First-principles data

## cubic Rb2PbCl6 (rubidium hexachloroplumbate) in Fm-3m
PBEsol results
theoretical Eg (direct): 1.160 eV

## cubic PbCl2 (lead dichloride) in Fm-3m
HSE06@PBE results
theoretical Eg (direct): 5.191 eV
experimental value: PbCl2 (Pnma): band gap = 4.86 eV (probably a direct gap, at an unstated temperature, from optical spectra, on microcrystals embedded in NaCl)

## cubic BAs (boron arsenide) in F-43m, on the lattice of BP
PBE0 results
theoretical Eg (direct): 5.157 eV
experimental value: unstrained BAs (zinc blende, F-43m): smallest direct gap = 4.12 eV (300 K, spectroscopic ellipsometry)

## rock-salt calcium selenide, +2% uniaxial strain along [001]
GW (G₀W₀@PBE) results
theoretical Eg (direct): 4.620 eV
experimental value: unstrained CaSe (Fm-3m): smallest direct gap = 4.9 eV (at an unstated temperature)

## tetragonal Al2PSb in P-4m2
WC results
theoretical Eg (direct): 0.545 eV

## hexagonal KZnSb (potassium zinc antimonide) in P-6m2
SCAN results
theoretical Eg (direct): 0.674 eV

## alpha-gallium(III) nitride, -3% uniaxial strain along [0001], other dimensions held
LDA results
theoretical Eg (direct): 2.337 eV
experimental value: unstrained GaN (P63mc): band gap = 3.42 eV (direct)

## antifluorite potassium selenide, at 1 GPa
GW (G₀W₀@PBE) results
theoretical Eg (direct): 4.111 eV

## zinc-blende GaAs in F-43m
mBJ results
theoretical Eg (direct): 1.553 eV
experimental value: band gap = 1.43 eV (zincblende)

## antifluorite Rb2Se in Fm-3m
HSE06@PBE results
theoretical Eg (direct): 2.951 eV

## rock-salt potassium fluoride, +3% biaxial strain in the (001) plane
PW91 results
theoretical Eg (direct): 5.797 eV
experimental value: unstrained KF (Fm-3m): band gap = 11.0 eV

## NbFeSb in F-43m
GW (G₀W₀@PBEsol) results
theoretical Eg (direct): 0.908 eV